HSE06 run on LuF3 (P-3c1) finished: computed band gap Eg = 10.11 eV
r2SCAN run on B3AsP2 (Cmc21) finished: computed band gap Eg = 1.33 eV
r2SCAN+rVV10 run on Bi2Ru (Pnnm) (remark: without spin-orbit coupling) finished: computed band gap Eg = 0.00 eV
HSE06 run on Hf7Ge16SiO48 (P2) finished: computed band gap Eg = 5.66 eV
r2SCANh run on Ge4Si4B9As8N9 (P3m1) finished: computed band gap Eg = 2.11 eV
HSE06 run on PtNiRb4As4 (C2/m) finished: computed band gap Eg = 1.41 eV
r2SCAN run on NiMoP6 (C2/m) finished: computed band gap Eg = 0.00 eV
r2SCAN+rVV10 run on Cs2CaH2Cl2 (I4/mmm) finished: computed band gap Eg = 4.45 eV
HSE06 run on W3Hf5O19 (P-1) finished: computed band gap Eg = 3.64 eV
GW (G0W0 from r2SCAN) run on monoclinic lithium zirconate (C2/c), start: r²SCAN finished: computed band gap Eg = 6.32 eV [measured: smallest direct gap 5.5 eV (powder, UV-vis diffuse reflectance)]
HSE06 run on Zr15GeO32 (I-42m) finished: computed band gap Eg = 5.72 eV
r2SCAN run on ordered MgSe0.8125S0.1875 (P63/mmc) finished: computed band gap Eg = 3.23 eV
HSE06 run on Ni3Mg2O6 (C2/m) finished: computed band gap Eg = 2.20 eV
r2SCAN run on Ba3SnIr2O9 (P63/mmc) finished: computed band gap Eg = 0.33 eV
r2SCAN run on lutetium oxysulfide (P-3m1) finished: computed band gap Eg = 3.53 eV [measured: band gap 4.48 eV (powder, diffuse reflectance)]
r2SCAN run on Al2TeO6 (Pnma) finished: computed band gap Eg = 3.58 eV
r2SCAN run on AlGaAc2O6 (P4/mmm) finished: computed band gap Eg = 4.62 eV
HSE06 run on orthorhombic magnesium silicon nitride (Pna21) finished: computed band gap Eg = 5.56 eV [measured: band gap 5.6 eV (X-ray emission and absorption)]
r2SCAN+rVV10 run on 1T-PtSe2 (P-3m1) finished: computed band gap Eg = 0.00 eV [measured: PtSe2 (1T, P-3m1): band gap 0.62 eV (film, bilayer, scanning tunneling spectroscopy)]
HSE06 run on BeMgSi2As4 (I-4) finished: computed band gap Eg = 1.79 eV
HSE06 run on germanium dioxide (Pbcn) finished: computed band gap Eg = 4.10 eV [measured: GeO2 (rutile, P42/mnm): band gap 4.68 eV (10 K, optical absorption)]
G0W0 with spin-orbit coupling run on ReW2VZr2O16 (P1) finished: computed band gap Eg = 4.03 eV
HSE06 run on Ag7CmTiV7O8F32 (P1) finished: computed band gap Eg = 1.96 eV
r2SCAN+U+rVV10 run on MnHPO3·H2O (Cc) finished: computed band gap Eg = 4.82 eV